WSSe [#164] was studied in PET-MAD-S 1.6+D3(BJ) (machine-learned potential), where its Hill shear modulus equals 32.67 GPa, its Young's modulus (Voigt–Reuss–Hill average) equals 81.64 GPa, its elastic stiffness coefficient c11 equals 222.1 GPa, its elastic stiffness coefficient c12 equals 51.91 GPa, its elastic stiffness coefficient c13 equals 6.80 GPa and its elastic stiffness coefficient c33 equals 49.94 GPa. HfTi3C3N [#160] ((0001) plane strained biaxially by -1.5%) was studied in LAK, where its mean density of states in a window of roughly ±0.2 eV centred on E_F equals 0.164 states/eV per atom. cotunnite (PbCl2) [Pnma] (+2.25% biaxial strain in the (010) plane) was studied in PBE0@PBE, where its theoretical E_g^dir equals 5.722 eV. As measured, unstrained PbCl2 (orthorhombic, Pnma) has a band gap of 4.86 eV (5 K, from n=1 and n=2 excitons, assumed hydrogenic, exciton series). Within PET-OMat-S (machine-learned potential), NbMoN2 [#25] (remark: without LO-TO splitting) is found to have a highest Γ-point phonon frequency of 600 cm^-1. Within MACE-MPA-0 (machine-learned potential), HfNb3O8 [#47] ((001) plane strained biaxially by -0.8%) is found to have a strain energy of 2.117 meV per atom and an average in-plane normal stress (+ tensile, − compressive) of -3.451 GPa. HfCo3Al2 [#191] was studied in revPBE, where its mean density of states in a window of roughly ±0.2 eV centred on E_F equals 0.895 states/eV per atom, its spin polarization near E_F equals -46.37 % and its largest atomic spin magnetic moment equals 0.364 Bohr magnetons. SbNbO4 [#14] was studied in WC (remark: doubtful: it includes the strain energy of another functional's geometry), where its formation enthalpy equals -2.17 eV per atom. ScAl3O6 [#155] (ordering with R32 symmetry, 50% of pairs unlike) was studied in r2SCAN meta-GGA (remark: doubtful: it includes the strain energy of another functional's geometry), where its energy relative to the R3 ordering equals 40.87 meV per atom. In2PI [P3m1] (at 4.5 GPa) was studied in PBE+D3(BJ), where its mean atomic volume equals 25.4 A^3/atom. PdS2 [#61] was studied in PBE+D3(BJ), where its cell parameter a equals 5.528 Å, its lattice parameter b equals 5.591 Å, its lattice constant c equals 7.075 Å, its ρ_calc equals 5.181 g/cm³, its average nearest-neighbor distance ⟨d_NN⟩ equals 2.172 Å and its d_min(Pd–any atom) equals 2.342 Å. Measurements on PdS2 (Pbca) find a = 5.46, b = 5.541, c = 7.531 Å (powder, on the paper's own axes) and a density of 4.75 g/cm³. rock-salt ScSb [Fm-3m] was studied in PET-OMat-S (machine-learned potential), where its mean atomic volume equals 25.6 A^3/atom. Experiment gives it a volume of 25.14 Å³/atom (diffraction). Within RPBE, Pt3NiGeSi3 [#6] ((001) plane strained biaxially by +1.6%) is found to have a theoretical bandgap of 0.00 eV. BiVSe4 [#8] was studied in SCAN, where its mean atomic volume equals 25.3 A^3/atom. RbTcO4 [I41/a] (at 3 GPa) was studied in mBJ, where its conduction-band effective mass equals 4.03 mₑ. Within GGA-PBEsol, LiNaO [#129] ((001) in-plane biaxial strain of -2.4%, no out-of-plane cell relaxation) is found to have a strain energy of 6.600 meV per atom and an average in-plane normal stress (+ tensile, − compressive) of -4.083 GPa. Within revPBE+SOC, ordered AgCl0.5I0.5 [#156] is found to have a theoretical bandgap of 0.85 eV. Within AM05, TaNbN2 [Pmm2] (at 3 GPa) is found to have a mean atomic volume of 10.5 A^3/atom. SrZrO3 [#62] was studied in r2SCAN meta-GGA, where its conduction-band effective mass equals 0.69 mₑ. YSc2Al2N5 [#160] (ordering with R3m symmetry, 10% of pairs unlike) was studied in GGA-PBEsol, where its ρ_calc equals 4.724 g/cm³, its average nearest-neighbor distance ⟨d_NN⟩ equals 2.183 Å, its cell parameter a equals 3.112 Å and its lattice constant c equals 76.14 Å. ordered Mg0.25Cd0.25Zn0.5O [#6] was studied in r2SCAN meta-GGA, where its theoretical E_g^dir equals 1.271 eV. K2CaH2Br2 [P4/mmm] was studied in SevenNet-0+D3(BJ) (machine-learned potential), where its mean atomic volume equals 27.8 A^3/atom. FeAu2Ni [#123] was studied in MACE-MPA-0 (machine-learned potential) (remark: not the ground state), where its bulk modulus B equals 155 GPa. Within MACE-MPA-0+D3(BJ) (machine-learned potential), zincblende GaSb is found to have a mean atomic volume of 28.7 A^3/atom. Within SevenNet-0 (machine-learned potential), ordered TiSn0.5Si0.5O4 [#47] is found to have a Hill shear modulus of 98.55 GPa, a Young's modulus (Voigt–Reuss–Hill average) of 256.7 GPa, a ν (Hill average) of 0.302, a polycrystalline longitudinal sound velocity of 8.487 km/s, a polycrystalline shear wave velocity of 4.517 km/s and a Debye characteristic temperature from elastic data of 683.7 K. Within rev-vdW-DF2, 2H-WSe2 (under 2 GPa) is found to have a cell parameter a of 3.280 Å, a lattice constant c of 12.75 Å, a ρ_calc of 9.550 g/cm³, an average nearest-neighbor distance ⟨d_NN⟩ of 2.536 Å, a d_min(Se–first shell) of 2.536 Å and a maximum distance from Se to its first-shell neighbors of 2.536 Å. In the lab, WSe2 (P63/mmc) at ambient pressure shows a density of 9.2 g/cm³. In the lab, WSe2 (hexagonal, P63/mmc) at ambient pressure shows a = 3.29, c = 12.95 Å. GaAl2PAs2 [P3m1] (-0.75% uniaxial strain along [0001]) was studied in GW (G0W0@PBE), where its theoretical E_g^dir equals 1.891 eV. Within GGA-PBEsol, KEuPd5Cu5 [#35] is found to have a cell parameter a of 5.414 Å, a lattice parameter b of 9.054 Å, a lattice constant c of 8.093 Å, a ρ_calc of 8.714 g/cm³ and an average nearest-neighbor distance ⟨d_NN⟩ of 2.593 Å. Ca2Ag3VO6 [#70] was studied in PBE+U, where its formation enthalpy equals -1.87 eV per atom. NaBi [#123] was studied in PBE+D3, where its mean density of states in a window of roughly ±0.2 eV centred on E_F equals 0.358 states/eV per atom and its average Fermi velocity equals 11.07 10⁵ m/s. Within HSE06@PBE, KNbO2S [#99] ((001) plane strained biaxially by +1.5%) is found to have a theoretical bandgap of 3.22 eV. Within GGA-PBE, MgCdZnTe3 [P3m1] (+1% biaxial strain in the (0001) plane) is found to have a cell parameter a of 4.589 Å, a lattice constant c of 11.12 Å, a ρ_calc of 4.789 g/cm³, an average nearest-neighbor distance ⟨d_NN⟩ of 2.767 Å, a d_min(Mg–first shell) of 2.810 Å and a maximum distance from Mg to its first-shell neighbors of 2.814 Å. Within MACE-MPA-0 (machine-learned potential), CrTi2HfN4 [#47] is found to have a bulk modulus B of 208 GPa.